Task: estimate the vdW-DF-cx result for TiCoCu in I4mm.
Answer: near-Fermi-level density of states (DOS, window half-width ≈ 0.2 eV) 0.806 states/eV per atom, average electron speed at the Fermi level 2.007 10⁵ m/s, degree of spin polarisation around E<sub>F</sub> -7.07 % and largest single-site spin moment (m<sub>max</sub>) 0.339 Bohr magnetons

As measured, unstrained Li2O (Fm-3m) has a volume of 8.19 Å³/atom (diffraction).
Q: What does PBEsol give for anticotunnite Li<sub>2</sub>O (biaxial ε<sub>∥</sub> = -1.5%, (100) plane)?
A: The volume is 7.4 Å^3/atom.

Task: estimate the SevenNet-l3i5 (machine-learned potential) result for Hf<sub>3</sub>MoSe<sub>6</sub> in No. 148.
Answer: ΔH<sub>f</sub> -1.09 eV atom⁻¹

Q: What does SCAN give for InB7P6As2 in P3m1 (+1.6% biaxial strain in the (0001) plane)?
A: The near-Fermi-level density of states (DOS, window half-width ≈ 0.4 eV) is 0.110 states/eV per atom.

Q: What does SevenNet-l3i5 (machine-learned potential) give for Ba<sub>2</sub>SnBi<sub>2</sub> in No. 72 (remark: doubtful: it relaxed to a cell whose proportions differ from the given one's by over 8%)?
A: The volume is 43.7 Å^3/atom.

Q: What does SevenNet-0 (machine-learned potential) give for CoMn<sub>3</sub> in No. 129?
A: The ΔH<sub>f</sub> is -0.04 eV atom⁻¹.

Task: estimate the LDA result for Ba<sub>2</sub>Mo<sub>2</sub>NO<sub>5</sub> in No. 123.
Answer: near-Fermi-level density of states (DOS, window half-width ≈ 0.2 eV) 0.258 states/eV per atom

Q: What does PBEsol give for RhFe3 in Pmmn (remark: doubtful)?
A: The lowest zone-center optical phonon frequency (negative if imaginary) is 144.5 cm-1.